When Ni2PAs (C2/m) (+1.6% biaxial strain in the (100) plane) is calculated with GGA-PBEsol, the average volume per atom is 13.2 Å³/atom.
We ran GGA-PBEsol on PbPN3 (Amm2) and found that its average volume per atom is 14.8 Å³/atom.
We ran GGA-PBE on ZrGeO4 (Pmn21) (+3% biaxial strain in the (100) plane) and found that its average volume per atom is 11.9 Å³/atom. Measurements on unstrained ZrGeO4 (I41/a) find a volume of 10.41 Å³/atom (diffraction).
When Ge4C (I-4m2) is calculated with GGA-PBEsol, the average volume per atom is 17.9 Å³/atom.
We ran PBE+D3(BJ) on tungsten disulfide (WS2) (P63/mmc) ((0001) plane strained biaxially by -3%) and found that its average volume per atom is 16.6 Å³/atom. Measurements on unstrained WS2 (P63/mmc) find a volume of 17.68 Å³/atom (diffraction).
We ran GGA-PBEsol on SnGeSi2O8 (Cmm2) and found that its average volume per atom is 9.4 Å³/atom.
We ran EAM (force field) on WTaAg2 (Imm2) (pressure: 3 GPa) and found that its average volume per atom is 17.1 Å³/atom.
We ran AM05 on RuPdSi4 (P4/mmm) and found that its average volume per atom is 15.2 Å³/atom.